DFT results

Calculations on Li2GeO3 in Cmc21 (+0.5% biaxial strain in the (010) plane) with PET-OMat-S+D3(BJ) (machine-learned potential) yield a cell volume per atom of 10.6 Å³ per atom. In experiments on unstrained Li2GeO3 (Cmc21), the volume is 10.66 Å³/atom (diffraction). With PBE, we obtain for In₃Al in P-6m2 a cell volume per atom of 24.8 Å³ per atom. Calculations on CdZnSSe in R3m with PBE yield a cell volume per atom of 24.7 Å³ per atom. With PET-OMat-S (machine-learned potential), we obtain for Eu6AgIn in P-6m2 a cell volume per atom of 34.1 Å³ per atom.